Simulation summary

TaGaSe₄ (No. 13), lattice parameters set to InTaSe₄ values | HSEsol | calculated band gap 0.53 eV
CdCs₂Cl₂Br₂ (No. 139) | PBE0 | calculated band gap 4.75 eV
Al2CO (P-4m2) | hybrid DFT (HSE06) | calculated band gap 1.94 eV
PbNa₂OTe (No. 123), lattice parameters set to Na₂CdOTe values | r2SCAN+D3(BJ) | calculated band gap 0.00 eV
Cu₂TaMg (No. 123), lattice parameters set to MgTaRu₂ values | hybrid DFT (HSE06) | calculated band gap 0.00 eV
ordered Sn₀.₃₇₅Si₀.₆₂₅ (No. 121) | GW (G0W0@r2SCAN) | calculated band gap 1.00 eV
ZrCuSi2 (P4/nmm), on the lattice of ZrCuGe2 | hybrid DFT (HSE06) | calculated band gap 0.00 eV
fluorite thoria, at p = 12 GPa | DD-RSH-CAM | calculated band gap 7.26 eV [measured: ThO2 (fluorite (cubic), Fm-3m) at ambient pressure: band gap 5.4 eV (single crystal, spectroscopic ellipsometry)]
In₃P₂As (No. 164) | hybrid DFT (HSE06) | calculated band gap 0.00 eV
CuIr (No. 141) | HSE03 | calculated band gap 0.00 eV
CdZn4Te5 (P3m1) | DD-r2SCANH | calculated band gap 2.14 eV
BaY2S2Se2 (Cccm), on the lattice of BaIn2S2Se2 | hybrid DFT (HSE06) | calculated band gap 2.85 eV
Pd₃Eu₂ (No. 71) | hybrid DFT (HSE06) | calculated band gap 0.00 eV
ordered Sc₀.₅In₀.₂₅Al₀.₂₅N (No. 12), uniaxial [100] strain of -2.4%, laterally clamped | DFT (r2SCAN) | calculated band gap 1.94 eV
ScCuIn (F-43m), on the lattice of ScZnIn | HSE12s | calculated band gap 0.00 eV
NbCa₅O₆ (No. 12), ε_[100] = -1.2%, uniaxial | HLE17 | calculated band gap 0.00 eV
AgSr2LaSe4 (P2/m), on the lattice of NaSr2LaSe4 | HISS | calculated band gap 2.23 eV
gold cyanide (AuCN) (No. 183) | rev-vdW-DF2 | calculated band gap 0.93 eV
TiWNbO₉ (No. 156) | hybrid DFT (HSE06) (remark: doubtful) | calculated band gap 1.35 eV
Fe₂MnSi₃ (No. 65), lattice parameters set to MnFe₂Ge₃ values | HSE03 | calculated band gap 0.00 eV
Al₃Cu (No. 221) | AM05 | calculated band gap 0.00 eV
ordered Rb₀.₅Na₀.₅MgP (No. 99), lattice parameters set to KNaMg₂P₂ values | LDA+SOC | calculated band gap 1.37 eV
paraelectric barium monoaluminate, ε_[0001] = +3%, uniaxial | B1WC | calculated band gap 5.46 eV [measured: unstrained BaAl2O4 (P63): band gap 5.8 eV (approximate)]
ZrSnO4 (P21/c) | DSH | calculated band gap 5.33 eV